DFT results

WGa31Sb8As24 [Cm] by r2SCAN+rVV10 -> volume 24 Å3/atom
GaAl3As4 [P-43m] by r²SCAN -> volume 23 Å3/atom
Sr16Zn7PbP16 [P1] by HSEsol -> volume 26 Å3/atom
AgMn31N32 [I4/mmm] by r²SCAN -> volume 9 Å3/atom
MgRh2Sb [Fm-3m] by r2SCAN+rVV10 -> volume 16 Å3/atom
Ca2CoWO6 [P21/c] by r2SCAN+U -> volume 12 Å3/atom; vs experiment: volume = 11.67 Å³/atom (diffraction)
BiAsS3 [P212121] by r2SCAN+rVV10 -> volume 24 Å3/atom
Y4CoGa3 [Pmm2] by r²SCAN -> volume 23 Å3/atom
K2Sr(CO3)2 [R-3m] by r2SCAN+rVV10 -> volume 15 Å3/atom
FePd6 [C2/m] by r²SCAN -> volume 15 Å3/atom
Rb2MnTe2 [Ibam] by r²SCAN -> volume 40 Å3/atom; vs experiment: volume = 39.08 Å³/atom (diffraction)
LiPd2Sn [Fm-3m] by r²SCAN -> volume 16 Å3/atom; vs experiment: volume = 15.36 Å³/atom (diffraction)